With HSE06, we obtain for ordered Al0.25In0.75P (Pm-3m) a volume per atom of 19.6 Å³/atom.
Calculations on nitratine (NaNO3) (R-3c) with MACE-MPA-0+D3(BJ) (machine-learned potential) yield a volume per atom of 12.6 Å³/atom. Experimentally, it has a volume of 12.28 Å³/atom (diffraction).
With PBEsol, we obtain for SnCsCl3 (I4/mcm) a volume per atom of 33.1 Å³/atom. Measurements on SnCsCl3 (Pm-3m) find a volume of 33.35 Å³/atom (diffraction).
With PET-OMat-S (machine-learned potential), we obtain for ordered GaSb0.5As0.5 (P3m1) (superlattice with 3/3 periodicity) a volume per atom of 26.9 Å³/atom.
Calculations on Zn3Au2Pt (P4/mmm) with r²SCAN+rVV10 yield a volume per atom of 14.9 Å³/atom.
With r²SCAN+rVV10, we obtain for InHf2O (R3m) a volume per atom of 16.5 Å³/atom.
With HISS, we obtain for GaAu2Mn (Fm-3m) (uniaxial [110] strain of +1.2%) a volume per atom of 16.8 Å³/atom.
Calculations on AgCuPS4 (I-4) (-3% biaxial strain in the (001) plane) with r²SCAN+rVV10 yield a volume per atom of 20.9 Å³/atom.
Calculations on GaTlSSe (C2/m) with rVV10 yield a volume per atom of 25.9 Å³/atom.
With r2SCAN, we obtain for D022 Pt3V a volume per atom of 14.7 Å³/atom. Experiment gives Pt3V (I4/mmm) a volume of 14.36 Å³/atom (diffraction).
Calculations on V4Nb2N3 (C2) with LDA yield a volume per atom of 11.1 Å³/atom.
Calculations on BaNaBO3 (C2/m) with SevenNet-0 (machine-learned potential) yield a volume per atom of 14.1 Å³/atom. In the lab, it shows a volume of 13.52 Å³/atom (296 K, diffraction).
Calculations on FeS (P63/mmc) with r2SCAN yield a volume per atom of 12.2 Å³/atom. Experimentally, FeS (P-62c) has a volume of 15.08 Å³/atom (294 K, diffraction).
With SOGGA, we obtain for In2Ga3P4Sb (R3m) (+1.6% biaxial strain in the (0001) plane) a volume per atom of 24.1 Å³/atom.
With r2SCAN, we obtain for Pb3Sn3Si2 (P3m1) (+1% equibiaxial strain in (0001)) a volume per atom of 33.8 Å³/atom.
Calculations on ordered Sr0.5Ca0.5N2 (C2) (uniaxial [010] strain of +1%) with MACE-MPA-0 (machine-learned potential) yield a volume per atom of 15.4 Å³/atom.